Computed values

According to PBEsol on HSE06 bands + spin-orbit coupling, zinc-blende ZnS in F4̄3m, No. 216 has a 300 K electron mobility averaged over x, y and z of 459.4 cm²/(V s), an average electron mobility in the strained plane at 300 K of 459.4 cm²/(V s), a 300 K electron mobility, perpendicular to the plane of strain of 459.4 cm²/(V s), a μp at 300 K (isotropic average) of 47.65 cm²/(V s), a mean mobility of holes parallel to the strained plane at 300 K of 47.65 cm²/(V s) and a mobility of holes along the normal to the strained plane at T = 300 K of 47.65 cm²/(V s). As measured, it has an electron mobility of 0.014 m²/(V s) (zincblende, 293 K) and a hole mobility of 10 cm²/(V s) (β, zincblende).

According to PBEsol on HSE06 bands + spin-orbit coupling, AlBN2 in R3m (-3% biaxial strain in the (11-20) plane) has a 300 K electron mobility averaged over x, y and z of 223.1 cm²/(V s), an average electron mobility in the strained plane at 300 K of 226.5 cm²/(V s), a 300 K electron mobility, perpendicular to the plane of strain of 216.1 cm²/(V s), a μp at 300 K (isotropic average) of 34.14 cm²/(V s), a mean mobility of holes parallel to the strained plane at 300 K of 40.12 cm²/(V s) and a mobility of holes along the normal to the strained plane at T = 300 K of 22.17 cm²/(V s).

At the PBEsol on HSE06 bands + spin-orbit coupling level, CuPt-ordered Ga₀.₅Al₀.₅As shows a 300 K electron mobility averaged over x, y and z of 3820 cm²/(V s), a μe in the basal plane at 300 K of 4249 cm²/(V s), an electron mobility along the c axis at 300 K of 2962 cm²/(V s), a μp at 300 K (isotropic average) of 240.4 cm²/(V s), a 300 K ab-plane hole mobility μh of 247.2 cm²/(V s) and a hole mobility μh along [001] at 300 K of 226.9 cm²/(V s).

According to PBEsol on HSE06 bands + spin-orbit coupling, Be2C in Fm-3m (-0.8% uniaxial strain along [111]) has a 300 K electron mobility averaged over x, y and z of 2225 cm²/(V s), an electron mobility μe in the loading direction at T = 300 K of 2229 cm²/(V s), a mean transverse electron mobility (⊥ to the loading axis, 300 K) of 2222 cm²/(V s), a μp at 300 K (isotropic average) of 962.5 cm²/(V s), a hole mobility parallel to the applied stress at 300 K of 1456 cm²/(V s) and a mean hole mobility transverse to the applied stress at 300 K of 715.9 cm²/(V s).

According to PBEsol on HSE06 bands + spin-orbit coupling, ZnSe (zinc selenide) ((110)-plane biaxial strain: +1%) has a 300 K electron mobility averaged over x, y and z of 777.0 cm²/(V s), an average electron mobility in the strained plane at 300 K of 780.4 cm²/(V s), a 300 K electron mobility, perpendicular to the plane of strain of 770.2 cm²/(V s), a μp at 300 K (isotropic average) of 89.93 cm²/(V s), a mean mobility of holes parallel to the strained plane at 300 K of 60.02 cm²/(V s) and a mobility of holes along the normal to the strained plane at T = 300 K of 149.7 cm²/(V s). As measured, unstrained ZnSe (F-43m) has an electron mobility of 0.054 m²/(V s) (300 K, Hall mobility, highest value). As measured, unstrained ZnSe (zincblende, F-43m) has a hole mobility of 28 cm²/(V s) (300 K, intrinsic).

At the PBEsol on HSE06 bands + spin-orbit coupling level, 2H-tin disulfide ((0001)-plane biaxial strain: +1.5%) (remark: doubtful: the cell may not be fully relaxed) shows a 300 K electron mobility averaged over x, y and z of 68.59 cm²/(V s), an average electron mobility in the strained plane at 300 K of 71.97 cm²/(V s), a 300 K electron mobility, perpendicular to the plane of strain of 61.83 cm²/(V s), a μp at 300 K (isotropic average) of 23.26 cm²/(V s), a mean mobility of holes parallel to the strained plane at 300 K of 6.408 cm²/(V s) and a mobility of holes along the normal to the strained plane at T = 300 K of 56.95 cm²/(V s). When unstrained SnS2 (P-3m1) is measured, the electron mobility is 50 cm²/(V s) (single crystal).

At the PBEsol on HSE06 bands + spin-orbit coupling level, wurtzite boron phosphide (uniaxial strain ε = +1% along [0001]) (remark: doubtful) shows a 300 K electron mobility averaged over x, y and z of 3332 cm²/(V s), an electron mobility μe in the loading direction at T = 300 K of 4636 cm²/(V s), a mean transverse electron mobility (⊥ to the loading axis, 300 K) of 2679 cm²/(V s), a μp at 300 K (isotropic average) of 1929 cm²/(V s) and a mean hole mobility transverse to the applied stress at 300 K of 2099 cm²/(V s). When unstrained BP (F-43m) is measured, the hole mobility is 70 cm²/(V s) (300 K). When unstrained BP (zincblende, F-43m) is measured, the electron mobility is 40 cm²/(V s) (300 K, approximate).

According to PBEsol on HSE06 bands + spin-orbit coupling, AlAs (aluminum arsenide) has a 300 K electron mobility averaged over x, y and z of 460.1 cm²/(V s), an electron mobility μe in the loading direction at T = 300 K of 460.1 cm²/(V s), a mean transverse electron mobility (⊥ to the loading axis, 300 K) of 460.1 cm²/(V s), a μp at 300 K (isotropic average) of 188.0 cm²/(V s), a hole mobility parallel to the applied stress at 300 K of 188.0 cm²/(V s) and a mean hole mobility transverse to the applied stress at 300 K of 188.0 cm²/(V s). Measurements on it find an electron mobility of 180 cm²/(V s) (cubic, 300 K) and a hole mobility of 105 cm²/(V s) (zincblende).

At the PBEsol on HSE06 bands + spin-orbit coupling level, 2H-silicon carbide shows a 300 K electron mobility averaged over x, y and z of 1583 cm²/(V s), a μe in the basal plane at 300 K of 1309 cm²/(V s), an electron mobility along the c axis at 300 K of 2130 cm²/(V s), an average electron mobility in the strained plane at 300 K of 1309 cm²/(V s), a 300 K electron mobility, perpendicular to the plane of strain of 2130 cm²/(V s) and a μp at 300 K (isotropic average) of 134.5 cm²/(V s). In the lab, SiC (4H, P63mc) shows an electron mobility of 1000 cm²/(V s) (298 K, undoped), an electron mobility of 1000 cm²/(V s) (in the basal plane, 298 K, low doping), an electron mobility of 1000 cm²/(V s) (along c, 298 K, light doping, 1e14 cm-3) and a hole mobility of 115 cm²/(V s) (298 K, undoped).

According to PBEsol on HSE06 bands + spin-orbit coupling, ordered Sc₀.₅In₀.₅N in R3̄m, No. 166 (applied [0001]–[11̄00] shear of +5.4%) (remark: doubtful) has a 300 K electron mobility averaged over x, y and z of 129.0 cm²/(V s) and a μp at 300 K (isotropic average) of 130.2 cm²/(V s).

At the PBEsol on HSE06 bands + spin-orbit coupling level, ordered Ga₀.₂₅Al₀.₇₅N in I4̄2m, No. 121 ((100)-plane biaxial strain: -1.5%) shows a 300 K electron mobility averaged over x, y and z of 488.3 cm²/(V s), an average electron mobility in the strained plane at 300 K of 456.8 cm²/(V s), a 300 K electron mobility, perpendicular to the plane of strain of 551.3 cm²/(V s), a μp at 300 K (isotropic average) of 41.35 cm²/(V s), a mean mobility of holes parallel to the strained plane at 300 K of 45.62 cm²/(V s) and a mobility of holes along the normal to the strained plane at T = 300 K of 32.80 cm²/(V s). Experiment gives Ga0.25Al0.75N (alloy, P63mc) an electron mobility of 26 cm²/(V s) (film, doped, 5.6e+18 carriers per cm³, 295 K, Hall mobility, Hall effect).

According to PBEsol on HSE06 bands + spin-orbit coupling, zinc-blende GaSb in F-43m (+2% uniaxial strain along [001]) has a 300 K electron mobility averaged over x, y and z of 40550 cm²/(V s), an electron mobility μe in the loading direction at T = 300 K of 37360 cm²/(V s), a mean transverse electron mobility (⊥ to the loading axis, 300 K) of 42140 cm²/(V s), a μp at 300 K (isotropic average) of 2135 cm²/(V s), a hole mobility parallel to the applied stress at 300 K of 1313 cm²/(V s) and a mean hole mobility transverse to the applied stress at 300 K of 2547 cm²/(V s). Measurements on unstrained GaSb (F-43m) find an electron mobility of 5000 cm²/(V s) (295 K). Measurements on unstrained GaSb (zincblende, F-43m) find a hole mobility of 1000 cm²/(V s) (300 K, intrinsic).

At the PBEsol on HSE06 bands + spin-orbit coupling level, wurtzite AlN in P63mc (+2% biaxial strain in the (0001) plane) shows a 300 K electron mobility averaged over x, y and z of 698.1 cm²/(V s), an average electron mobility in the strained plane at 300 K of 840.9 cm²/(V s), a 300 K electron mobility, perpendicular to the plane of strain of 412.4 cm²/(V s), a μp at 300 K (isotropic average) of 82.01 cm²/(V s), a mean mobility of holes parallel to the strained plane at 300 K of 40.43 cm²/(V s) and a mobility of holes along the normal to the strained plane at T = 300 K of 165.2 cm²/(V s). In the lab, unstrained AlN (P63mc) shows an electron mobility of 426 cm²/(V s). In the lab, unstrained AlN (wurtzite, P63mc) shows a hole mobility of 14 cm²/(V s) (300 K, intrinsic).

According to PBEsol on HSE06 bands + spin-orbit coupling, ordered ZnSe₀.₅Te₀.₅ in P4̄m2, No. 115 has a 300 K electron mobility averaged over x, y and z of 851.3 cm²/(V s), a μe in the basal plane at 300 K of 828.6 cm²/(V s), an electron mobility along the c axis at 300 K of 896.8 cm²/(V s), an average electron mobility in the strained plane at 300 K of 828.6 cm²/(V s), a 300 K electron mobility, perpendicular to the plane of strain of 896.8 cm²/(V s) and a μp at 300 K (isotropic average) of 158.2 cm²/(V s).

According to PBEsol on HSE06 bands + spin-orbit coupling, LiPN₂ in I4̄2d, No. 122 (uniaxial strain ε = +2% along [100]) has a 300 K electron mobility averaged over x, y and z of 236.8 cm²/(V s), an electron mobility μe in the loading direction at T = 300 K of 234.5 cm²/(V s) and a mean transverse electron mobility (⊥ to the loading axis, 300 K) of 237.9 cm²/(V s).

At the PBEsol on HSE06 bands + spin-orbit coupling level, B₂PSb in R3m, No. 160 ((0001)-plane biaxial strain: +3%) shows a 300 K electron mobility averaged over x, y and z of 275.0 cm²/(V s), an average electron mobility in the strained plane at 300 K of 323.2 cm²/(V s) and a 300 K electron mobility, perpendicular to the plane of strain of 178.5 cm²/(V s).

According to PBEsol on HSE06 bands + spin-orbit coupling, cubic antiperovskite Sr₃NSb ((111)-plane biaxial strain: +0.8%) has a 300 K electron mobility averaged over x, y and z of 133.5 cm²/(V s), an average electron mobility in the strained plane at 300 K of 133.5 cm²/(V s), a 300 K electron mobility, perpendicular to the plane of strain of 133.5 cm²/(V s), a μp at 300 K (isotropic average) of 140.8 cm²/(V s), a mean mobility of holes parallel to the strained plane at 300 K of 133.2 cm²/(V s) and a mobility of holes along the normal to the strained plane at T = 300 K of 156.1 cm²/(V s).

According to PBEsol on HSE06 bands + spin-orbit coupling, cubic sodium sulfide ((001)-plane biaxial strain: -2%) has a 300 K electron mobility averaged over x, y and z of 93.36 cm²/(V s), an average electron mobility in the strained plane at 300 K of 93.00 cm²/(V s) and a 300 K electron mobility, perpendicular to the plane of strain of 94.07 cm²/(V s).

At the PBEsol on HSE06 bands + spin-orbit coupling level, MgO (magnesium oxide) ((001)-plane biaxial strain: -1%) shows a 300 K electron mobility averaged over x, y and z of 292.2 cm²/(V s), an average electron mobility in the strained plane at 300 K of 295.7 cm²/(V s) and a 300 K electron mobility, perpendicular to the plane of strain of 285.3 cm²/(V s). Experiment gives unstrained MgO (Fm-3m) an electron mobility of 10 cm²/(V s).

According to PBEsol on HSE06 bands + spin-orbit coupling, rock-salt magnesium selenide in Fm3̄m, No. 225 has a 300 K electron mobility averaged over x, y and z of 147.0 cm²/(V s) and a μp at 300 K (isotropic average) of 23.61 cm²/(V s).

At the PBEsol on HSE06 bands + spin-orbit coupling level, BeZnS₂ in P3m1, No. 156 (uniaxial strain ε = +2% along [0001]) shows a 300 K electron mobility averaged over x, y and z of 74.52 cm²/(V s), an electron mobility μe in the loading direction at T = 300 K of 70.15 cm²/(V s), a mean transverse electron mobility (⊥ to the loading axis, 300 K) of 76.71 cm²/(V s), a μp at 300 K (isotropic average) of 49.62 cm²/(V s), a hole mobility parallel to the applied stress at 300 K of 31.43 cm²/(V s) and a mean hole mobility transverse to the applied stress at 300 K of 58.71 cm²/(V s).

At the PBEsol on HSE06 bands + spin-orbit coupling level, GaP (gallium phosphide) ((111)-plane biaxial strain: -1%) shows a 300 K electron mobility averaged over x, y and z of 250.4 cm²/(V s), an average electron mobility in the strained plane at 300 K of 220.1 cm²/(V s), a 300 K electron mobility, perpendicular to the plane of strain of 311.0 cm²/(V s), a μp at 300 K (isotropic average) of 316.2 cm²/(V s), a mean mobility of holes parallel to the strained plane at 300 K of 405.2 cm²/(V s) and a mobility of holes along the normal to the strained plane at T = 300 K of 138.4 cm²/(V s). When unstrained GaP (F-43m) is measured, the electron mobility is 200 cm²/(V s). When unstrained GaP (zincblende, F-43m) is measured, the hole mobility is 150 cm²/(V s) (300 K).

According to PBEsol on HSE06 bands + spin-orbit coupling, B3 beryllium telluride has a 300 K electron mobility averaged over x, y and z of 458.6 cm²/(V s), an electron mobility μe in the loading direction at T = 300 K of 458.6 cm²/(V s), a mean transverse electron mobility (⊥ to the loading axis, 300 K) of 458.6 cm²/(V s), a μp at 300 K (isotropic average) of 619.5 cm²/(V s), a hole mobility parallel to the applied stress at 300 K of 619.5 cm²/(V s) and a mean hole mobility transverse to the applied stress at 300 K of 619.5 cm²/(V s). In experiments on it, the hole mobility is 20 cm²/(V s) (zincblende, 298 K).

At the PBEsol on HSE06 bands + spin-orbit coupling level, CdZnSSe in P3m1, No. 156 shows a 300 K electron mobility averaged over x, y and z of 520.2 cm²/(V s), a μe in the basal plane at 300 K of 515.0 cm²/(V s), an electron mobility along the c axis at 300 K of 530.5 cm²/(V s), a μp at 300 K (isotropic average) of 48.63 cm²/(V s), a 300 K ab-plane hole mobility μh of 59.27 cm²/(V s) and a hole mobility μh along [001] at 300 K of 27.35 cm²/(V s).